r2SCAN predicts that MgAl4SiP6 (P21) has a density of 2.32 g/cm³, an energy above competing phases of 17 meV/atom and a cohesive energy of 4.09 eV/atom.
Boltzmann equation in r2SCAN+rVV10 predicts that rucklidgeite (Bi₂PbTe₄) (R-3m) (temperature: 300) has a mean lattice thermal conductivity at 300 K by the Boltzmann equation in r2SCAN of 1.27 W/(m K), a lattice thermal conductivity in its worst direction at 300 K by the Boltzmann equation in r2SCAN of 0.73 W/(m K), a ratio of the best direction's lattice thermal conductivity to the worst's at 300 K by the Boltzmann equation in r2SCAN of 2.11, a mean width of the phonons, as a share of their frequency, at 300 K by the Boltzmann equation in r2SCAN of 2.52 % and a share of the lattice thermal conductivity that is tunnelling between modes at 300 K by the Boltzmann equation in r2SCAN of 11.58 %.
r2SCAN gives MgS (P63/mmc) a volume of 21 Å³ per atom. In the lab, MgS (Fm-3m) shows a volume of 17.61 Å³/atom (diffraction).
r2SCAN predicts that monoclinic Al₂FeCsF₉ (C2/c) has a bulk modulus of 67 GPa.
r2SCAN+rVV10 gives orthorhombic PbCsCl₃ (Pnma) a net magnetic moment of 0.0 μB per atom.
HSE06, with r2SCAN's spin-orbit correction predicts that cubic Al₄ZnCdO₈ (F-43m) (wavelength: 213, thickness: 1000, diameter: 30, bias: 2, gap: HSE06, bands: semilocal) has a calculated band gap in the photodiode of 5.05 eV.
r2SCAN+rVV10 predicts that hexagonal Mo₂NbAgTe₆ (P6₃/mcm) has a density of 7.47 g/cm³, an energy above competing phases of 66 meV/atom and a cohesive energy of 3.98 eV/atom.
r2SCAN, from the optical spectrum predicts that cubic Ni₄Hg₄OF₁₃ (F-43m) has a plasma energy of the free electrons of 1.88 eV.
r2SCAN+U predicts that monoclinic Cu₈CaK₂₂O₁₆ (C2) has a net magnetic moment of 0.0 μB per atom.
strained cells' levels (r2SCAN, without spin-orbit coupling) predicts that monoclinic Sn₇Au₆Si₃P₁₂ (C2) has a holes' deformation potential of 4.0 eV.
r2SCAN predicts that tetragonal Mo₅SiAs₂ (I4/mcm) has a volume of 15 Å³ per atom.
PBEsol gives rhombohedral In₃La₄ (R-3) a volume of 30 Å³ per atom.
r2SCAN predicts that tetragonal Zn₄Pr₅Ca₃ (P4/mmm) has a formation energy of -0.2 eV per atom.
r2SCAN gives HfZr2TiPt4 (Pm) a volume of 18 Å³ per atom.
r2SCAN predicts that Cu3Au3Nb2Se8 (R3m) has a density of 6.59 g/cm³, an energy above competing phases of 36 meV/atom and a cohesive energy of 3.93 eV/atom.
anisotropic Eliashberg theory in PBEsol gives rhombohedral NbTiC₂ (R-3m) a superconducting temperature by anisotropic Eliashberg theory of 3.3 K.
r2SCAN predicts that Mn4Fe3Ga2 (P-1) has a density of 7.27 g/cm³, an energy above competing phases of 83 meV/atom, a cohesive energy of 3.68 eV/atom and a states at Fermi level of 0.51 per eV per atom.
r2SCAN+rVV10 gives orthorhombic InPbSeI (Pmn2₁) a net magnetic moment of 0.0 μB per atom.
r2SCAN predicts that hexagonal Sn₃ZnCaO₈ (P6₃mc) has a net magnetic moment of 0.0 μB per atom.
PBEsol, Reuss's bound at 300 K gives monoclinic ThYB₅ (P2₁/c) a Reuss bulk modulus at 300 K by PBEsol of 137.2 GPa.
r2SCAN+rVV10 predicts that cubic PtSeS (F-43m) has a shear modulus of 27 GPa and a Young's modulus of 71 GPa.
r2SCAN gives rhombohedral Sc₃B₄O (R-3m) a net magnetic moment of 0.0 μB per atom.
r2SCAN+rVV10 predicts that rhombohedral Th₂SrB₂O₈ (R-3m) has a static dielectric constant of 26.
r2SCAN gives V5S8 (C2/m) a density of 3.76 g/cm³, an energy above competing phases of -21 meV/atom and a cohesive energy of 4.81 eV/atom. In the lab, it shows a density of 3.9 g/cm³ (single crystal, F2/m setting, measured density).
r2SCAN gives rhombohedral Al₅Cu₂Rh₃ (R-3m) a calculated band gap of 0.0 eV.
HSE06 predicts that orthorhombic ZnGaO₄B (Pnma) (carriers: electrons) has a least vertical distance from the electrons' band to the next, near its edge, in HSE06 of 1.85 eV and a least vertical distance from the electrons' band to the next, near its edge, in HSE06, up to 5 eV of 1.85 eV.
r2SCAN gives the (10-11) rhombohedral BiCu₃La₃Sb₃ surface (R3c) a surface energy of 1.0 J/m².
r2SCAN predicts that tetragonal V₂Ba₂O₅ (P4/mmm) has a formation energy of -2.8 eV per atom.
r2SCAN+rVV10 predicts that orthorhombic InAgTeSe (Pna2₁) has a formation energy of -0.4 eV per atom.
r2SCAN gives the (110) tetragonal AlW₂Ta₃ surface (P4/mmm) a surface energy of 2.7 J/m².
r2SCAN predicts that hexagonal Y₅Ge₃ (P6₃/mcm) has a net magnetic moment of 0.0 μB per atom.
HSE06 predicts that triclinic CdBi₄Sr₃O₁₂ (P1) has a calculated least direct gap of 2.26 eV, a density of 7.74 g/cm³ and an energy above competing phases of 38 meV/atom.